DFT results

At the PET-OMat-S (machine-learned potential) level, LiCrS2 (No. 12) shows a volume of 15.9 Å³ per atom. Measurements on LiCrS2 (P-3m1) find a volume of 15.57 Å³/atom (diffraction). According to GGA-PBEsol, KBiGe2O6 (I-42m) has a volume of 11.0 Å³ per atom. According to GGA-PBEsol, Cd4SeTe3 (No. 160) has a volume of 32.9 Å³ per atom. According to GGA-PBEsol, Mo3Ru3Co (No. 160) (-1.5% biaxial strain in the (0001) plane) has a volume of 13.5 Å³ per atom. According to r²SCAN, Ni3Cu3Sn2 (No. 25) has a volume of 13.2 Å³ per atom. At the PET-OMat-S (machine-learned potential) level, sulvanite-type copper tantalum selenide (+1.6% uniaxial strain along [111]) shows a volume of 23.5 Å³ per atom. According to GGA-PBEsol, Cd3PSb (Pmm2) (+0.5% biaxial strain in the (001) plane) has a volume of 26.3 Å³ per atom. According to SevenNet-l3i5 (machine-learned potential), PtCo2Al6 (No. 123) (at 4 GPa) has a volume of 15.3 Å³ per atom.